Simulation summary

AlZn2NaTe4 (space group I-42m, #121) by optPBE-vdW -> formation energy -0.6 eV/atom
cubic ZnSe by vdW-DF-C09 -> volume 23 Å³/atom; vs expt.: volume 22.76 Å³/atom (diffraction)
ZnCd6Se7 (space group R3m, #160) by r²SCAN (remark: without LO-TO splitting) -> highest zone-center phonon frequency 224 cm-1
ZnPbSe2 (space group Cm, #8) by DSH -> calculated smallest direct gap 2.365 eV